Simulation summary

Within BEEF-vdW, La3S4 in I-43d, No. 220 is found to have an isotropic shear modulus of 27.7 GPa, a Young's modulus (isotropic average) of 73.3 GPa, a ν_iso of 0.325, a second-order elastic constant C11 of 108 GPa, a second-order elastic constant C12 of 50.6 GPa and a second-order elastic constant C13 of 50.6 GPa.

In the lab, ScAl3 (Pm-3m) shows a shear modulus of 68 GPa (L1_2, 298 K), a Young's modulus of 164.2 GPa (polycrystal, ultrasonic pulse echo) and a Poisson's ratio of 0.201. L12 scandium trialuminide in Pm-3m, No. 221 was studied in HSE06+D3, where its isotropic shear modulus equals 91.4 GPa, its Young's modulus (isotropic average) equals 211 GPa, its ν_iso equals 0.157, its second-order elastic constant C11 equals 220 GPa, its second-order elastic constant C12 equals 44.1 GPa and its second-order elastic constant C13 equals 44.1 GPa.

Within PBE0, PbBrF (lead bromofluoride) in P4/nmm, No. 129 is found to have an isotropic shear modulus of 13.9 GPa, a Young's modulus (isotropic average) of 35.5 GPa, a ν_iso of 0.281, a second-order elastic constant C11 of 72.4 GPa, a second-order elastic constant C12 of 34.2 GPa and a second-order elastic constant C13 of 24.3 GPa.

In the lab, CsBr (Pm-3m) shows a shear modulus of 8.9 GPa (CsCl type, single crystal, 286 K, Hill average of single-crystal constants, ultrasonic pulse), a Young's modulus of 23 GPa (cubic, polycrystal, 293 K), a Poisson's ratio of 0.26 (cubic, polycrystal, 293 K), a C11 of 31 GPa (cesium chloride, single crystal) and a C12 of 8.4 GPa (CsCl structure, single crystal, 298 K, adiabatic, ultrasonic). CsCl-type cesium bromide was studied in RPBE, where its isotropic shear modulus equals 3.53 GPa, its Young's modulus (isotropic average) equals 9.28 GPa, its ν_iso equals 0.316, its second-order elastic constant C11 equals 21.8 GPa, its second-order elastic constant C12 equals 1.7 GPa and its second-order elastic constant C13 equals 1.7 GPa.

Experiment gives MgSiO3 (R-3) a shear modulus of 132 GPa (akimotoite), a Poisson's ratio of 0.24 (akimotoite), a C11 of 472 GPa (ilmenite structure, 298 K), a C12 of 153 GPa (single crystal, Brillouin spectroscopy at room conditions) and a C13 of 78 GPa (single crystal, Brillouin spectroscopy at room conditions). Experiment gives MgSiO3 (phase not stated) a Young's modulus of 90 GPa (ceramic). Within rev-vdW-DF2, ilmenite-type magnesium metasilicate is found to have an isotropic shear modulus of 124 GPa, a Young's modulus (isotropic average) of 307 GPa, a ν_iso of 0.240, a second-order elastic constant C11 of 430 GPa, a second-order elastic constant C12 of 142 GPa and a second-order elastic constant C13 of 75.2 GPa.

Experimentally, Co3O4 (Fd-3m) has a shear modulus of 83.7 GPa (polycrystal, 295 K, resonant ultrasound spectroscopy), a Young's modulus of 219 GPa (polycrystal, 295 K, resonant ultrasound spectroscopy) and a Poisson's ratio of 0.308 (polycrystal, 295 K, resonant ultrasound spectroscopy). Within rVV10, spinel tricobalt tetraoxide is found to have an isotropic shear modulus of 80.2 GPa, a Young's modulus (isotropic average) of 213 GPa, a ν_iso of 0.326, a second-order elastic constant C11 of 293 GPa, a second-order elastic constant C12 of 160 GPa and a second-order elastic constant C13 of 160 GPa.

In experiments on Cr (Im-3m), the shear modulus is 115 GPa (bcc, polycrystal), the Young's modulus is 279 GPa (300 K, bulk), the Poisson's ratio is 0.21 (isotropic), the C11 is 339.8 GPa (bcc, 298 K) and the C12 is 66 GPa (single crystal). Within PBE+D3, bcc chromium metal is found to have an isotropic shear modulus of 138 GPa, a Young's modulus (isotropic average) of 342 GPa, a ν_iso of 0.241, a second-order elastic constant C11 of 487 GPa, a second-order elastic constant C12 of 86.5 GPa and a second-order elastic constant C13 of 86.5 GPa.

sperrylite (platinum diarsenide) was studied in DFT (PBEsol), where its isotropic shear modulus equals 92.1 GPa, its Young's modulus (isotropic average) equals 231 GPa, its ν_iso equals 0.253, its second-order elastic constant C11 equals 326 GPa, its second-order elastic constant C12 equals 70.9 GPa and its second-order elastic constant C13 equals 70.9 GPa.